DFT results

According to LDA, In<sub>3</sub>Ga<sub>2</sub>AlP<sub>6</sub> [Cm] ((001)-plane biaxial strain: +0.75%) has an electron effective mass of 0.11 electron masses.

At the r²SCAN level, LaFe<sub>3</sub>B<sub>4</sub>O<sub>12</sub> [R32] (remark: not the ground state) shows a magnetic moment of 0.8 μB per atom.

According to GGA-PBE, GeSiN<sub>2</sub>O [P2<sub>1</sub>] ((001)-plane biaxial strain: +1.2%) (remark: doubtful) has a hole mass (harmonic mean over directions) of 7.479 m_e.

At the LDA level, LaPt5 [P6/mmm] (+1.6% uniaxial strain along [1-100], other dimensions held) (remark: doubtful) shows a density of states within about 0.2 eV of the Fermi level of 0.750 states/eV per atom.

Measurements on NbZn2 (P63/mmc) find a volume of 15.02 Å³/atom (diffraction). According to r²SCAN, NbZn<sub>2</sub> [Fd-3m] has a volume of 15 Å³ per atom.

According to GW (G₀W₀@PBE), WMoTe4 [P-6m2] has a calculated band gap of 1.1 eV.

According to GGA-PBEsol, CsRbPtCl6 [F-43m] (at 4 GPa) has a volume of 24 Å³ per atom.

According to rev-vdW-DF2, GaBAsSb [R3m] (with the lattice vectors of GaBPSb) has a calculated band gap of 0.0 eV.

According to r²SCAN, V3CdN [Pm-3m] (remark: doubtful) has a volume of 13 Å³ per atom.

At the PET-OMat-S (machine-learned potential) level, Si<sub>4</sub>Ge<sub>3</sub>C [P-43m] ((111)-plane biaxial strain: +2%) shows an energy relative to the unstrained cell of 8.901 meV/atom and a mean in-plane stress, positive in tension of 3.822 GPa.

Measurements on CsAu3S2 (P-3m1) find a volume of 28.11 Å³/atom (diffraction). At the PET-OMAD-S (machine-learned potential) level, CsAu<sub>3</sub>S<sub>2</sub> [P-3m1] shows a volume of 29 Å³ per atom.

At the MACE-MPA-0 (machine-learned potential) level, bismuth oxytelluride [I4/mmm] shows a bulk modulus of 87 GPa.